AlPu3 (space group P4mm, tetragonal) by PET-OMat-S (machine-learned potential) -> volume 21.2 Å³/atom
MoN4RuTi2 (space group P-6m2, hexagonal) by DFT-PBEsol -> energy of formation -0.85 eV/atom
NbS6TaW (space group Cm, monoclinic) by r²SCAN+D3(BJ) -> mean distance from the W site to its 6 nearest neighbours 2.461 Å
ordered MnRu2Sb0.25As0.75 (space group Pm-3m, cubic), -0.75% uniaxial deformation along [001] by DFT-PBEsol -> volume 13.5 Å³/atom
BP (space group P63/mmc), -1.5% biaxial strain in the (0001) plane by DFT-r2SCAN -> hole mass (harmonic mean over directions) 0.335 m_e
AgCu4In4Pd3 (space group P3m1, trigonal) by PET-OMat-S (machine-learned potential) -> elastic constant C11 140.8 GPa, elastic constant C12 112.2 GPa, elastic constant C13 70.77 GPa, elastic constant C33 155.8 GPa, elastic constant C44 -38.73 GPa
TbAuCu4 (space group F-43m) by DFT-PBEsol -> spin polarisation near the Fermi level -69.53 %
NiO3Zr (space group R-3, rhombohedral) by LDA+U -> net moment 0.40 μB/atom
Cr2FeO8Sr (space group P-3m1, trigonal), uniaxially strained by +2% along [11-20], zero transverse strain by DFT-HSE06 -> density of states within about 0.4 eV of the Fermi level 0.148 states/eV per atom, spin polarisation near the Fermi level -100 %, largest spin moment on one atom 4.055 μB
Al3BN6Sc2 (space group R3, rhombohedral), +3% biaxial strain parallel to (0001) by DFT-r2SCAN -> hole mass (harmonic mean over directions) 0.832 m_e, energy relative to the unstrained cell 16.96 meV/atom, mean in-plane stress, positive in tension 8.345 GPa
Cd7Pd3 (space group Im-3m, cubic) by TM -> volume 20.4 Å³/atom
BrI2 (space group C2, monoclinic), -0.5% uniaxial deformation along [100] by r²SCAN+D3(BJ) -> mean electron mass 0.80 m_e
F6KNRb2 (space group Fm-3m, cubic) by DFT-PBEsol -> elastic constant C44 10.78 GPa, Poisson's ratio (Hill average) 0.315, longitudinal speed of sound in a polycrystal 4.263 km/s, transverse speed of sound in a polycrystal 2.218 km/s, elastic Debye temperature 294.8 K
N4RuTi2V (space group P-6m2, hexagonal) by r²SCAN+D3(BJ)-ATM -> energy of formation -1.01 eV/atom
Nb2Ni (space group Fmmm, orthorhombic) by DFT-HSE06 -> transverse speed of sound in a polycrystal 2.692 km/s, elastic Debye temperature 363.6 K
cesium lead tribromide (space group P4/mbm, tetragonal) by DFT-HSE06 -> volume 41.3 Å³/atom; vs measured: CsPbBr3 (Pnma): volume = 39.83 Å³/atom (diffraction)